Task: estimate the hybrid DFT (HSE06) result for NiZrS2 (space group C2/m).
Answer: calculated band gap 0.34 eV

Task: estimate the DFT (PBE) result for TaCo2Be (space group Fm-3m).
Answer: calculated band gap 0.00 eV

Task: estimate the hybrid DFT (HSE06) result for BeSiO3 (space group R-3).
Answer: calculated band gap 8.19 eV

Task: estimate the hybrid DFT (HSE06) result for Ca2OsH6 (space group Fm-3m).
Answer: calculated band gap 4.00 eV

Q: What does r2SCAN0 give for MgSiF6 (space group Fm-3m)?
A: The calculated band gap is 11.49 eV.

Task: estimate the hybrid DFT (HSE06) result for LuScAs2 (space group R-3m).
Answer: calculated band gap 0.00 eV

Task: estimate the hybrid DFT (HSE06) result for RbCaI3 (space group Pnma).
Answer: calculated band gap 4.53 eV

Task: estimate the r2SCAN+D4 result for Si4(NH3)H3NBr8 (space group P1) (nonmagnetic calculation).
Answer: calculated band gap 3.36 eV

Q: What does DD-r2SCANH with spin-orbit coupling give for ordered Zr0.5Ti0.5NCl (space group P21/m)?
A: The calculated band gap is 2.56 eV.

Q: What does hybrid DFT (HSE06) give for SrCaBr4 (space group P2/m)?
A: The calculated band gap is 5.55 eV.

Q: What does DFT (r2SCAN) give for CsBa2F5 (space group Imm2)?
A: The calculated band gap is 6.23 eV.

Task: estimate the hybrid DFT (HSE06) result for Ba2CaMg3P4 (space group P42/mcm).
Answer: calculated band gap 1.16 eV

Task: estimate the HSEsol result for AgHg2InTe4 (space group I-42m).
Answer: calculated band gap 0.44 eV

Task: estimate the r2SCAN+rVV10 result for Tl2CuRhBr6 (space group I4/m) (nonmagnetic calculation).
Answer: calculated band gap 0.63 eV

Q: What does G0W0 with spin-orbit coupling give for Ba3P2Se8 (space group P-3m1)?
A: The calculated band gap is 2.09 eV.

Q: What does HSE06 with spin-orbit coupling give for RaBaPbTeO6 (space group I-4)?
A: The calculated band gap is 2.76 eV.

Task: estimate the hybrid DFT (HSE06) result for SrMgH4 (space group Cmc21).
Answer: calculated band gap 3.71 eV

Q: What does DFT (r2SCAN) give for Ca2Mn5In3 (space group I4/mmm)?
A: The calculated band gap is 0.00 eV.

Task: estimate the DFT (r2SCAN) result for Cs7KPdP (space group Pm).
Answer: calculated band gap 0.00 eV

Q: What does r2SCAN+rVV10 give for Cu3Mn2O6 (space group P-1)?
A: The calculated band gap is 0.00 eV.

Task: estimate the DFT (r2SCAN) result for hexagonal Laves phase WBe2 (nonmagnetic calculation).
Answer: calculated band gap 0.00 eV

Task: estimate the hybrid DFT (HSE06) result for B2O3 (space group Cc).
Answer: calculated band gap 7.73 eV
When B2O3 (amorphous) is measured, the optical gap is 7.2 eV (UV absorption edge).

Q: What does hybrid DFT (HSE06) give for KLaO2 (space group R-3m)?
A: The calculated band gap is 5.22 eV.

Q: What does hybrid DFT (HSE06) give for Hg2CdO2 (space group C2/m)?
A: The calculated band gap is 1.64 eV.

Q: What does hybrid DFT (HSE06) give for K2SnTe5 (space group I4/mcm)?
A: The calculated band gap is 1.40 eV.

Q: What does hybrid DFT (HSE06) give for Na2CO3 (space group P-62m)?
A: The calculated band gap is 6.25 eV.

Task: estimate the DFT (PBE) result for BaPtSi (space group P213).
Answer: calculated band gap 0.00 eV

Q: What does r2SCAN+rVV10 give for NaLaS2 (space group I41/amd)?
A: The calculated band gap is 2.72 eV.

Q: What does r2SCANh give for SrMg2P2 (space group P-3m1)?
A: The calculated band gap is 2.27 eV.

Q: What does hybrid DFT (HSE06) give for Cs3Bi2Cl9 (space group R-3m)?
A: The calculated band gap is 3.86 eV.
In experiments on Cs3Bi2Cl9 (Pnma), the optical gap is 3.28 eV (spectroscopic ellipsometry).

Task: estimate the DFT (PBE) result for TlLu2SCl5 (space group P-1).
Answer: calculated band gap 3.70 eV

Task: estimate the hybrid DFT (HSE06) result for SiO2 (space group I-42d).
Answer: calculated band gap 7.42 eV
When SiO2 (amorphous, fused silica) is measured, the band gap is 9.0 eV (298 K).